Computed values

B12Ga3IK3S12Sm [P6_322], geometry optimized with r2SCAN / HLE17 (remark: 4f levels left out) / computed band gap: 2.9 eV [observed: optical gap 2.35 eV (diffuse reflectance)]
ferroelectric Bi2Nb2O9Sr / rev-vdW-DF2 / computed band gap: 2.4 eV [observed: band gap 3.43 eV (powder, UV-visible absorption edge)]
Cu2S4SiZn [Pmn2_1] / vdW-DF-cx / computed band gap: 1.4 eV [observed: band gap 3.04 eV (orthorhombic, wurtzite-derived)]
LiN3 [C2/m] / r2SCANh / computed band gap: 5.0 eV
orthorhombic FeLaO3 / vdW-DF2 / computed band gap: 0.7 eV
FeGa3 [P4_2/mnm] / B3LYP / computed band gap: 1.4 eV
AsSb [R3m], at the r2SCAN+rVV10 geometry / TASK / computed band gap: 0.0 eV [observed: band gap 0 eV (metallic, no gap)]
monoclinic CuF2 / HSE06+D3 / computed band gap: 4.7 eV
sulvanite Cu3S4V / r2SCAN0 / computed band gap: 2.9 eV [observed: band gap 1.55 eV (powder, optical spectroscopy)]
chalcopyrite AgGaS2 [I-42d], on the r2SCAN structure / HISS / computed band gap: 2.8 eV [observed: band gap 2.62 eV (298 K)]
Ca2H2Mg5O24Si8 [C2/m] / HSE06+D3 / computed band gap: 7.0 eV
EuK2Se5Si [P2_1/c], at the r2SCAN+rVV10 geometry / r2SCAN0 / computed band gap: 2.9 eV [observed: band gap 2.0 eV (monoclinic)]